DFT results

Formula  Symmetry  Case  Theory  Remark  Result  experimental value
Cd2Zn2S3Te  Amm2  at 4 GPa  HISS  -  theoretical minimum vertical band gap 1.536 eV  -
MgZnSSe  R3m  at 0.5 GPa  HSE06  -  theoretical minimum vertical band gap 2.770 eV  -
Li$_2$RaGeSe$_4$  I-42m  -  LDA+SOC  -  theoretical minimum vertical band gap 1.377 eV  -
4H-ZnS  P63mc  at 7.5 GPa  evGW@r2SCAN  -  theoretical minimum vertical band gap 4.429 eV  ZnS (4H, P63mc) at ambient pressure: band gap = 3.85 eV
Si$_2$GeSn  P3m1  P = 1.5 GPa  HSE06  doubtful  theoretical minimum vertical band gap 0.341 eV  -
chalcopyrite AgAlS$_2$  I-42d  -  r2SCAN+D3(BJ)  -  theoretical minimum vertical band gap 2.574 eV  band gap = 3.13 eV (single crystal, room-temperature gap)
ZnCd2SeTe2  P3m1  -  PBEsol  doubtful: the gap is so narrow that the bands may be crossed or inverted  theoretical minimum vertical band gap 0.066 eV  -
B$_2$Al$_4$AsSb$_5$  P3m1  -  HSE06  -  theoretical minimum vertical band gap 0.431 eV; hole effective mass (harmonic mean over directions) 0.197 m₀  -
CuAl$_3$P$_2$Se$_2$  P-4m2  (001)-plane biaxial strain: +1%  PBEsol  -  theoretical minimum vertical band gap 0.871 eV  -
Mg2HfTiN4  P2/m  +1.5% uniaxial strain along [001]  B3PW91  -  theoretical minimum vertical band gap 2.021 eV  -
SrSnS$_2$  R-3m  lattice fixed to that of SrPbS$_2$  LDA (VWN)  -  theoretical minimum vertical band gap 1.217 eV  -
GaPOS$_3$  P1  -  HSE06  -  theoretical minimum vertical band gap 4.258 eV  -
Bi2Ti4O11  C2/m  +0.5% uniaxial strain along [010]  r2SCAN+SOC  -  theoretical minimum vertical band gap 2.942 eV  -
YSeI  Pmmn  -3% biaxial strain in the (001) plane, other dimensions held  TASK  -  theoretical minimum vertical band gap 3.254 eV  -
BaLu2Se4  Fd-3m  -  HSE06  -  theoretical minimum vertical band gap 3.358 eV  -
B$_7$N$_5$P$_2$  I-4m2  -  TASK  -  theoretical minimum vertical band gap 1.439 eV  -